Computed values

K2CdSe2O6 (R-3m, #166), +1% biaxial strain in (0001), no Poisson relaxation
functional: DFT-PBE
remark: without LO-TO splitting
highest Γ-point phonon frequency: 767 cm⁻¹

CoNiCu2 (P3m1, #156), (0001) plane strained biaxially by -3%
functional: PET-OMat-S (machine-learned potential)
energy relative to the unstrained structure: 25.08 meV atom⁻¹
mean in-plane stress σ∥ (positive = tensile): -12.77 GPa

Sr2TiSnO6 (Fm-3m, #225), under uniaxial strain of +3% in the [110] direction
functional: DFT-r2SCAN
theoretical smallest direct gap: 3.434 eV

NbP (I41md, #109)
functional: DFT-PBE
shear modulus (VRH average): 109.1 GPa
E_VRH: 274.4 GPa
elastic stiffness constant C11: 326.4 GPa
elastic stiffness constant C12: 151.0 GPa
elastic stiffness constant C13: 123.3 GPa
elastic stiffness constant C33: 263.4 GPa
experiment: C11 = 350 GPa (tetragonal non-centrosymmetric, single crystal, 77 K, ultrasound pulse-echo), C33 = 270 GPa (tetragonal non-centrosymmetric, single crystal, 77 K, ultrasound pulse-echo)

WMoN (R3m, #160), under 6 GPa
functional: DFT-PBE
electronic DOS in a window of about ±0.2 eV centered on the Fermi energy: 0.541 states/eV per atom
average Fermi velocity: 4.070 10⁵ m/s

WRu3 (Pm-3m, #221)
functional: DFT-r2SCAN
B0: 326 GPa

SnSi2O6 (C2, #5)
functional: PET-OMat-S (machine-learned potential)
atomic volume: 14.9 Å³/atom

Mn2SSe (R-3m), +1.5% biaxial strain in the (0001) plane
functional: DFT-PBE
magnetization M: 0.00 μB per atom